According to r²SCAN+rVV10, orthorhombic HLuO₂ (Pmn2₁) has a ΔHf of -2.86 eV atom⁻¹.
According to r2SCAN, tetragonal EuGe₂Os₂ (I4/mmm) has a maximum local magnetic moment of 6.73 μ_B, a saturation magnetization of 0.87 T, an absolute value of the spin polarization at EF of 38 % and a ferromagnetic stabilization energy relative to the lowest competing magnetic order of 13 meV per magnetic atom.
According to r²SCAN+U, orthorhombic FHMgNiO₂ (Pmmn) has a magnetization M of 0.00 μ_B/atom.
According to r2SCAN, monoclinic AgI₄Na₂ (C2/m) has a density ρ of 4.29 g cm⁻³, a signed distance to the hull of all other phases (positive above) of 27 meV/atom and an energy of cohesion of 2.35 eV atom⁻¹.
According to r²SCAN+U, triclinic As₄O₁₅V₃ (P1) has a mean atomic volume of 13.8 Å^3/atom.
At the r2SCAN level, PtTaS2 (P63/mmc) shows a ΔHf of -0.83 eV atom⁻¹.
At the HSE06 level, rhombohedral P₄Pt₃S₄ (R3) shows a calculated direct gap Eg^dir of 0.48 eV, a density ρ of 7.55 g cm⁻³ and a signed distance to the hull of all other phases (positive above) of 222 meV/atom.
At the PBE level, hexagonal Li₃Mg₂Si (P6₃/mmc) shows a mean atomic volume of 17.3 Å^3/atom.
At the r2SCAN level, BaCdPb (P-6m2) shows a magnetization M of 0.00 μ_B/atom.
At the HSE06 level, KVWBr6 (R3) shows a calculated E_gap of 3.11 eV.
According to HSE06, tetragonal BeH₇LaMg (P4₁) has a calculated direct gap Eg^dir of 3.97 eV.
According to r²SCAN+rVV10, hexagonal Au₃BHf₂Zr₃ (P6₃/mcm) has a ΔHf of -0.59 eV atom⁻¹.
According to r²SCAN+rVV10, monoclinic F₈ThTi (Pm) has a magnetization M of 0.00 μ_B/atom.
At the r2SCAN level, calcite-type BCrO₃ shows a maximum local magnetic moment of 2.43 μ_B, a saturation magnetization of 0.00 T and a ferromagnetic stabilization energy relative to the lowest competing magnetic order of 0.0 meV per magnetic atom.
At the r2SCAN level, hexagonal ordered Zr₀.₅Ti₀.₅Al₂ (P6₃mc) shows a ΔHf of -0.49 eV atom⁻¹.
At the r2SCAN level, Li2GaAlO4 (R3m) shows a magnetization M of 0.00 μ_B/atom.
At the DD-r²SCANH level, monoclinic Si₂O₃(OH)₂·2H₂O (Cc) shows a calculated E_gap of 10.80 eV.
According to r2SCAN, KRuAs (P4/nmm) has a density ρ of 4.00 g cm⁻³, a signed distance to the hull of all other phases (positive above) of -23 meV/atom, an energy of cohesion of 3.81 eV atom⁻¹ and a total density of states (TDOS) at EF of 0.42 per eV per atom.
According to r2SCAN, orthorhombic PbS (Cmcm) has a density ρ of 7.44 g cm⁻³, a signed distance to the hull of all other phases (positive above) of 21 meV/atom and an energy of cohesion of 3.53 eV atom⁻¹. Experimentally, PbS (Fm-3m) has a cohesive energy of 137 kcal/mol. Experimentally, PbS (galena, Fm-3m) has a density of 7.597 g/cm³ (298 K).
According to r2SCAN, RbErZnTe3 (Cmcm) has a ΔHf of -1.28 eV atom⁻¹.
According to PBE, Ca2AuBi (Fm-3m) has a ΔHf of -0.84 eV atom⁻¹.
According to r²SCAN+rVV10, β-HNaO₄S has a density ρ of 2.41 g cm⁻³, a signed distance to the hull of all other phases (positive above) of -6 meV/atom and an energy of cohesion of 4.21 eV atom⁻¹. When HNaO4S (P-1) is measured, the density is 2.47 g/cm³ (298 K) and the cohesive energy is 651.4 kcal/mol (standard atomization enthalpy).
According to r2SCAN, LiAu3Sn4 (P63mc) has a ΔHf of -0.25 eV atom⁻¹.
At the r2SCAN level, tetragonal Li₂O₅SiZr (P4/nmm) shows a mean atomic volume of 10.9 Å^3/atom.
According to r2SCAN, tetragonal O₇SrW₂ (I4/mmm) has a density ρ of 7.48 g cm⁻³, a signed distance to the hull of all other phases (positive above) of 151 meV/atom and an energy of cohesion of 6.27 eV atom⁻¹.
According to HSE06, RbNa2Zn3As3 (P63/mmc) has a calculated E_gap of 1.16 eV.
According to PET-OMAD, quasi-harmonic to first order (on a structure that the potential relaxed and DFT didn't), NbO (Pm-3m) has an average linear thermal expansion coefficient at room temperature (machine-learning potential) of 5.6 10⁻⁶/K, a linear thermal expansivity α averaged over 300–1000 K with a machine-learned force field of 6.7 10⁻⁶/K, a MLIP-predicted mode-averaged Gruneisen parameter at room temperature of 1.41, a MLIP-predicted coefficient of thermal expansion αa at room temperature of 5.6 10⁻⁶/K, a MLIP-predicted axial thermal expansion coefficient αb at room temperature of 5.6 10⁻⁶/K and a coefficient of linear thermal expansion parallel to c at room temperature (machine learning force field) of 5.6 10⁻⁶/K. Experiment gives NbO (Pm-3m) a linear thermal expansion coefficient of 4.8 10⁻⁶/K (295 to 1123 K, quoted in a table).
At the r2SCAN level, triclinic F₁₃Ir₂Rb₂ (P-1) shows a mean atomic volume of 16.6 Å^3/atom.
According to r²SCAN+U, orthorhombic Cl₆CrMn₂ (Pnnm) has a calculated direct gap Eg^dir of 1.39 eV.
At the HSEsol level, RbTlZn2F6 (Fm-3m) shows a ΔHf of -2.46 eV atom⁻¹.
At the PBE level, monoclinic I₄LiSc (C2) shows a density ρ of 2.27 g cm⁻³, a signed distance to the hull of all other phases (positive above) of 74 meV/atom and an energy of cohesion of 3.02 eV atom⁻¹.
At the r2SCAN level, LuScOs2 (Fm-3m) shows a modulus of elasticity in shear of 62 GPa and an elastic modulus (E) of 166 GPa.